Calculated properties

When MnPdN2 (I-42d, no. 122) (uniaxially strained by -3.6% along [100]) is calculated with PBEsol, the electronic density of states near the Fermi level (within about 0.2 eV) is 0.711 states/eV per atom, the strain energy per atom is 3.264 meV per atom and the uniaxial stress (+ tensile, − compressive) is -3.098 GPa.
When SnSi3C2Ge2 (P-4m2, no. 115) is calculated with PET-MAD-S 1.6 (machine-learned potential) (remark: without LO-TO splitting), the ω_max(Γ) is 838 1/cm.
When TaReTe4 (Pmmn, no. 59) is calculated with HSE06, the calculated lowest direct band-gap energy E_dir is 1.171 eV.
We ran PBEsol on KSc2Br6 (P-31m, no. 162) and found that its volume is 32.8 Å³ per atom.
When Al5N3As2 (I4/mmm, no. 139) is calculated with vdW-DF-cx (remark: doubtful: it includes the strain energy of another functional's geometry), the E_f is -0.44 eV per atom.
We ran PBEsol on D022 Pd3In (uniaxially strained by -3% along [100]) and found that its volume is 15.6 Å³ per atom.
When ZnMn2TiO6 (R3, no. 146) (+0.75% (0001) biaxial strain) is calculated with HSE06, the hole effective mass (harmonic mean over directions) is 2.992 m_0, the largest atomic spin magnetic moment is 4.331 μ_B, the strain energy per atom is 1.403 meV per atom and the average in-plane stress (tensile positive) is 2.923 GPa.
When Ir5Ni3 (I-4m2, no. 119) (-1.6% (001) biaxial strain) is calculated with HISS+SOC, the electronic density of states near the Fermi level (within about 0.2 eV) is 0.784 states/eV per atom.
We ran r²SCAN on LiCaFe2F7 (Imma, no. 74) and found that its largest atomic spin magnetic moment is 3.710 μ_B.
We ran HSE06 on Ba2Sc2O5 (P4/mmm) (at 3 GPa) and found that its a is 4.113 Å, its c lattice constant is 8.132 Å, its mass per unit volume is 5.367 g/cm3, its average nearest-neighbor distance is 2.203 Å, its shortest center-to-vertex distance in the O coordination polyhedron is 1.956 Å and its longest O bond length in the first coordination shell is 2.082 Å.
When LiHfRhGe (F-43m) is calculated with r²SCAN, the electron effective mass m* is 0.59 m_0.
When MoNi9As2 (P4/mmm, no. 123) (+2.4% (110) biaxial strain) is calculated with PBEsol, the electronic density of states near the Fermi level (within about 0.4 eV) is 1.042 states/eV per atom, the strain energy per atom is 12.76 meV per atom and the average in-plane stress (tensile positive) is 7.663 GPa.
We ran PBEsol on K2CaPbCl6 (Fm-3m) and found that its E_f is -1.82 eV per atom.
We ran PET-OMat-S (machine-learned potential) on Ir4Pd5 (I4/mmm, no. 139) and found that its E_f is 0.20 eV per atom.
We ran optPBE-vdW on ZrFeCoGa (F-43m, no. 216) and found that its lowest zone-centre optic mode frequency (negative when imaginary) is 195.0 1/cm.
We ran r²SCAN on CsSrH3 (Pm-3m, no. 221) (uniaxially strained by +1% along [001]) and found that its volume is 23.1 Å³ per atom.
We ran HSE06 on Na2AuBi3ZrS8 (C2/m) and found that its E_f is -0.76 eV per atom.
When AgI3 (R-3m, no. 166) (at 1.5 GPa) is calculated with HSE06, the volume is 37.6 Å³ per atom.
When AlYCu2 (Fm-3m, no. 225) is calculated with WC, the volume is 16.2 Å³ per atom.
We ran PET-OMat-S (machine-learned potential) on ZrMoSi (P-62m) and found that its volume is 16.9 Å³ per atom.
We ran mBJ on ZrO2 (Pca21, no. 29) (+1.5% [010]/[100] shear strain) and found that its hole effective mass (harmonic mean over directions) is 2.173 m_0.
When Au3Ag4 (Immm, no. 71) is calculated with r²SCAN, the E_f is -0.07 eV per atom.
When NbMnAl (P63/mmc) (spins alternating (0001) planes) is calculated with HSE06, the calculated E_gap is 0.00 eV.
When Pb2FeTaO6 (Pmm2, no. 25) (+2% uniaxial deformation along [001], cell otherwise fixed) is calculated with HSE06 (remark: not the ground state), the largest atomic spin magnetic moment is 4.210 μ_B. As measured, unstrained Pb2FeTaO6 (alloy, R3m) has an ordered moment of 3.08 μB (for Fe, 10 K, neutron powder diffraction).
When Y5AuIn4 (P4/mmm, no. 123) is calculated with r²SCAN, the mass per unit volume is 7.077 g/cm3, the average nearest-neighbor distance is 3.216 Å, the a is 3.579 Å, the c lattice constant is 20.16 Å and the mean bond length between the Au site and its 8 nearest neighbours is 3.083 Å.
We ran PET-OMat-S (machine-learned potential) on In4GaP3As2 (Imm2) (+2% biaxial strain in the (001) plane) and found that its volume is 26.9 Å³ per atom.
When Sr3FeNb2O9 (P-3m1, no. 164) is calculated with HSE06, the largest atomic spin magnetic moment is 3.623 μ_B.
When C5FeS5 (C2/c, no. 15) is calculated with rVV10, the hole effective mass (harmonic mean over directions) is 1.842 m_0.
When Y2MnS4 (Cmc21, no. 36) (NM calculation) is calculated with PBEsol, the volume is 18.1 Å³ per atom.
When WTe3 (Cmcm) (on the lattice of NbTe3) is calculated with r2SCAN+rVV10, the compression modulus is 35 GPa.
We ran MACE-MPA-0 (machine-learned potential) on L12 Fe3Ge (uniaxially strained by -1% along [001]) and found that its strain energy per atom is 0.306 meV per atom and its uniaxial stress (+ tensile, − compressive) is -0.766 GPa.
We ran DD-r2SCANH on beta-cristobalite SiO2 (I-42d, no. 122) (-2.4% (100) biaxial strain) and found that its calculated E_gap is 10.72 eV. Measurements on unstrained SiO2 (α-quartz, P3121) find a band gap of 8.9 eV.